[PET-MAD-S 1.6 (machine-learned potential)] ZnC2Se2 (space group Pc), +1.2% biaxial strain in the (010) plane: volume = 16.1 Å³ per atom
[DFT (r2SCAN)] VHf2NbC4 (space group Pmmm), -3% equibiaxial strain in (001), other strain components zero: density of states within about 0.2 eV of the Fermi level = 0.330 states/eV per atom, mean in-plane stress, positive in tension = -23.53 GPa
[PW91] LuAu2B2C (space group I4/mmm): volume = 13.9 Å³ per atom
[DFT-PBE] Mn3FeGe4 (space group R3), P = 4 GPa: density of states within about 0.2 eV of the Fermi level = 0.530 states/eV per atom, spin polarisation near the Fermi level = -50.10 %, largest spin moment on one atom = 2.005 μB
[PET-OMat-S (machine-learned potential)] In5Sb3As2 (space group I-4m2): lowest optical phonon at the zone centre (negative if imaginary) = 32.90 cm⁻¹
[DFT (r2SCAN)] TaW3S8 (space group Pmm2): density of states within about 0.4 eV of the Fermi level = 0.201 states/eV per atom
[RPBE] L12-ordered Fe3Pt: density of states within about 0.2 eV of the Fermi level = 1.095 states/eV per atom, spin polarisation near the Fermi level = -73.87 %, largest spin moment on one atom = 2.789 μB [experimental value: ordered moment = 2.7 μB (ordered fcc, for Fe)]
[RPBE] ZrWS2 (space group Pmm2), uniaxial [010] strain of -3%: density of states within about 0.2 eV of the Fermi level = 0.514 states/eV per atom, mean Fermi velocity = 4.666 10⁵ m/s
[DFT (r2SCAN)] Ti4CN3 (space group C2/m), biaxial ε∥ = +2.25%, (001) plane: volume = 10.0 Å³ per atom
[DFT-PBE] ScInBi2O6 (space group R3): mean electron mass = 0.78 electron masses
[PET-OMAD-S (machine-learned potential)] cubic strontium titanium trioxide (space group Pm-3m), uniaxial [001] strain of +2% (remark: without LO-TO splitting): top optical phonon = 519 cm⁻¹ [experimental value: unstrained SrTiO3 (cubic perovskite, Pm-3m): highest zone-centre phonon = 546 cm⁻¹ (earlier experimental reports)]
[DFT (LDA)] PbO, sheet, +6% uniaxial strain in its plane, at right angles to a shortest lattice vector: ionization potential = 5.10 eV